First-principles data

Q: What does r2SCAN meta-GGA give for RhPt3In [Cmcm]?
A: The calculated VBM–CBM gap is 0.00 eV.

Q: What does HSE06 hybrid DFT give for AgCrF6Sr [P21/c, No. 14]?
A: The calculated VBM–CBM gap is 5.07 eV.

Q: What does GW (G0W0@r2SCAN) give for Sr2PbO4 [Pbam]?
A: The calculated VBM–CBM gap is 2.97 eV.
Experiment gives it an optical gap of 1.75 eV (roughly, at room temperature, by diffuse reflectance, on a powder).

Task: estimate the HSE06 hybrid DFT result for Na2MoO2F4·H2O [P212121].
Answer: calculated VBM–CBM gap 5.35 eV

Task: estimate the HSE06 hybrid DFT result for Ca2MoO6Sn [P21/c, No. 14].
Answer: calculated VBM–CBM gap 1.73 eV

Q: What does HSE06 hybrid DFT give for BaCuF4 [I4/mcm, No. 140]?
A: The calculated VBM–CBM gap is 5.43 eV.

Task: estimate the r2SCAN+rVV10 result for C12H8Br2O [Ccc2, No. 37].
Answer: calculated VBM–CBM gap 3.40 eV

Q: What does r2SCAN+U give for Mo(PO4)F [C2/m]?
A: The calculated VBM–CBM gap is 1.61 eV.

Q: What does HSE06 hybrid DFT give for Ag2AuBr6Mn [R3, No. 146]?
A: The calculated VBM–CBM gap is 0.00 eV.

Task: estimate the HSE06 hybrid DFT result for Ba2(O2)F6 [P-1].
Answer: calculated VBM–CBM gap 2.31 eV

Task: estimate the r2SCAN meta-GGA result for O9Rb2Si4 [P63/m, No. 176].
Answer: calculated VBM–CBM gap 5.60 eV

Task: estimate the HSE06 hybrid DFT result for F6HgPbRb2 [Fm-3m, No. 225].
Answer: calculated VBM–CBM gap 3.35 eV